Calculated properties

Q: What does r²SCAN+rVV10 give for Mg32Se31 (Pm-3m) (treated as non-magnetic)?
A: The volume is 20.5 Å3/atom.

Task: estimate the DFT (r2SCAN) result for Hg8Cd7TcTe8S8 (P1).
Answer: volume 30.1 Å3/atom

Task: estimate the hybrid DFT (HSE06) result for Sr2BiVO6 (Cmc2_1).
Answer: volume 16.7 Å3/atom

Q: What does revTPSS give for Pd4Au3 (Immm)?
A: The volume is 15.6 Å3/atom.

Q: What does DFT (r2SCAN) give for Ca2Zn17 (R-3m)?
A: The volume is 15.8 Å3/atom.

Q: What does r²SCAN+rVV10 give for LaSiTe3 (P2_1/c)?
A: The volume is 32.1 Å3/atom.

Q: What does r²SCAN+rVV10 give for Pb8Sn7WTe16 (Cm)?
A: The volume is 32.6 Å3/atom.

Q: What does DFT (r2SCAN) give for GdGa6 (P4/nbm)?
A: The volume is 19.1 Å3/atom.

Task: estimate the DFT (r2SCAN) result for Mn2Ir (Cmcm).
Answer: volume 13.8 Å3/atom

Task: estimate the DFT (r2SCAN) result for YNi6Ge4 (P-6m2).
Answer: volume 13.5 Å3/atom

Q: What does DFT (r2SCAN) give for orthorhombic MnNiGe (Pnma)?
A: The volume is 13.2 Å3/atom.

Task: estimate the r²SCAN+U result for Fe8(AsO4)(PO4)7 (P1).
Answer: volume 15.9 Å3/atom

Task: estimate the r²SCAN+rVV10 result for melilite-type Ca2BeSi2O7.
Answer: volume 11.3 Å3/atom
In experiments on it, the volume is 11.50 Å³/atom (diffraction).

Task: estimate the r²SCAN+rVV10 result for PdH6C4O4 (P21/m).
Answer: volume 10.8 Å3/atom
Measurements on it find a volume of 11.56 Å³/atom (293 K, diffraction).

Task: estimate the DFT (r2SCAN) result for Ba4ZrO6 (I4/mmm).
Answer: volume 18.9 Å3/atom

Q: What does r²SCAN+rVV10 give for InAlSe2 (I4/mcm)?
A: The volume is 25.1 Å3/atom.